Simulation summary

| Formula | Symmetry | System | lab value | Method | Remark | Volume [Å³ per atom] |
|---|---|---|---|---|---|---|
| GeC | P3m1, #156 | - | - | GFN1-xTB (tight binding) | - | 12 |
| LiFePO4 | Pnma | - | volume = 10.40 Å³/atom (293 K, diffraction) | DFT-LDA | not the ground state | 10 |
| NbSi3C2Ge2 | P3m1 | - | - | DFT (PBEsol) | - | 16 |
| high-temperature hexagonal CsCuCl3 | P63/mmc | at 2 GPa | CsCuCl3 (P6122) at ambient pressure: volume = 26.94 Å³/atom (diffraction) | CHGNet 0.3.0 (machine-learned potential) | - | 25 |
| Mo$_2$W$_2$Se$_7$Te | P3m1, #156 | -4.5% isotropic strain within the (0001) plane | - | PBE+D3(BJ) | - | 19 |
| Sn$_6$Cu$_5$Pt | C2/m, #12 | +1% isotropic strain within the (001) plane | - | MACE-MPA-0 (machine-learned potential) | - | 20 |
| Ge3Si5 | R3m | - | - | GFN1-xTB (tight binding) | - | 23 |
| NiFeB$_2$ | Amm2, #38 | +0.5% isotropic strain within the (001) plane | - | DFT (PBEsol) | - | 8 |
| ordered Cd$_{0.5}$Hg$_{0.5}$Se | P$\bar{4}$m2, #115 | - | - | r2SCAN+rVV10 | - | 29 |
| Ti$_2$CuLaO$_6$ | P4/mmm, #123 | - | - | DFT (PBE) | - | 12 |
| GaBN$_2$ | Aem2, #39 | - | - | rev-vdW-DF2 | - | 11 |
| Sr$_6$CGeO$_2$ | Imm2, #44 | - | - | MACE-MPA-0 (machine-learned potential) | - | 25 |